Computed values

When tetragonal MnAu7 intermetallic in I4/mmm is calculated with DFT (PBEsol), the cell volume per atom is 17 Å3/atom.
We ran DFT (LDA) on hexagonal SrZn2 intermetallic in P6/mmm and found that its cell volume per atom is 23 Å3/atom. Measurements on SrZn2 (Imma) find a volume of 24.28 Å³/atom (diffraction).
We ran DFT (r2SCAN) on orthorhombic scandium indium aluminum nitride (ScIn2AlN4) in Amm2 (at 12 GPa) and found that its cell volume per atom is 13 Å3/atom.
When tetragonal Zr2PdCu3In2 intermetallic in P-4m2 is calculated with DFT (PBEsol), the cell volume per atom is 16 Å3/atom.
When Al2AsSb in P-4m2 (-1% uniaxial strain along [110]) is calculated with hybrid DFT (HSE06), the cell volume per atom is 26 Å3/atom.
We ran rVV10 on monoclinic InGa5Se5S in Cm (at 1 GPa) and found that its cell volume per atom is 25 Å3/atom.
When tetragonal Zn4As2IBr in I-4 (+1.6% biaxial strain in the (100) plane) is calculated with DFT (PBEsol), the cell volume per atom is 26 Å3/atom.
When SrZnO2 in R-3m (at 6 GPa) is calculated with PET-OMAD-S (machine-learned potential), the cell volume per atom is 17 Å3/atom. As measured, SrZnO2 (Pnma) at ambient pressure has a volume of 13.90 Å³/atom (diffraction).
When monoclinic PtBr2ClI in C2/m is calculated with PET-OMAD-S+D3(BJ) (machine-learned potential), the cell volume per atom is 24 Å3/atom.
We ran PET-OMat-S+D3(BJ) (machine-learned potential) on monoclinic GaSeI in C2/m and found that its cell volume per atom is 31 Å3/atom.
We ran vdW-DF2 on CaIrPtO6 in P312 and found that its cell volume per atom is 14 Å3/atom.
We ran SCAN+rVV10 on hexagonal TiPtCu intermetallic in P-6m2 and found that its cell volume per atom is 14 Å3/atom.